Simulation summary

CaLaMg2 (space group Fm-3m, No. 225) | PBEsol | resistivity at 300 K 39.2 μΩ cm
ordered Hf0.5Zr0.5C (space group P4/mmm, No. 123) | PBEsol | resistivity at 300 K 15.6 μΩ cm
PtY (space group Cmcm, No. 63) | PBEsol | resistivity at 300 K 14.8 μΩ cm
Zr6RuSb2 (space group P-62m) | r2SCAN | resistivity at 300 K 123.1 μΩ cm
CdPtSc (space group I4mm, No. 107) | r2SCAN | resistivity at 300 K 32.4 μΩ cm
LiPt2Cu (space group R-3m) | r2SCAN | resistivity at 300 K 4.7 μΩ cm
As2Mg4N (space group I4/mmm, No. 139) | r2SCAN | resistivity at 300 K 61.7 μΩ cm
AuNa2 (space group Fddd, No. 70) | r2SCAN | resistivity at 300 K 9.4 μΩ cm
ScRh2Tl (space group Fm-3m) | r2SCAN | resistivity at 300 K 11.4 μΩ cm
CaPd2Si2 (space group I4/mmm) | r2SCAN | resistivity at 300 K 18.2 μΩ cm
GeMoSi (space group P4/nmm, No. 129) | PBEsol | resistivity at 300 K 14.5 μΩ cm
Be3Ni2Pd (space group P4/mmm, No. 123) | r2SCAN | resistivity at 300 K 7.2 μΩ cm
AsAuBiLiSr (space group P4/nmm, No. 129) | PBEsol | resistivity at 300 K 31.0 μΩ cm
B2 ScZn | r2SCAN | resistivity at 300 K 20.5 μΩ cm
AuPd3SeTl2 (space group P4/nmm, No. 129) | r2SCAN | resistivity at 300 K 73.7 μΩ cm
CPoTh2 (space group R-3m, No. 166) | PBEsol | resistivity at 300 K 41.6 μΩ cm
IrCuBe2 (space group Fm-3m) | PBEsol | resistivity at 300 K 5.9 μΩ cm
Ni2Zn3 (space group I4/mmm, No. 139) | PBEsol | resistivity at 300 K 5.6 μΩ cm
HfMg (space group P4/nmm, No. 129) | PBEsol | resistivity at 300 K 18.4 μΩ cm
AsCNbZr (space group P-3m1, No. 164) | r2SCAN | resistivity at 300 K 20.9 μΩ cm
PdSbSr (space group P-6m2, No. 187) | r2SCAN | resistivity at 300 K 21.2 μΩ cm
C3InZr4 (space group R-3m, No. 166) | PBEsol | resistivity at 300 K 19.9 μΩ cm
B20 AlPt (space group P2_13, No. 198) | PBEsol | resistivity at 300 K 24.8 μΩ cm [observed: resistivity = 51 μΩ cm (cubic chiral B20 (FeSi type), single crystal, 300 K, electrical transport)]
CsPd2Sb2 (space group C2/m, No. 12) | r2SCAN | resistivity at 300 K 55.9 μΩ cm